CaTeO3 (P21): theory against experiment

Volume. Calculations give 17.68 Å³/atom with HSE06, 17.18 Å³/atom with r²SCAN and 16.56 Å³/atom with r²SCAN+rVV10. Measurements give 17.48 Å³/atom (diffraction).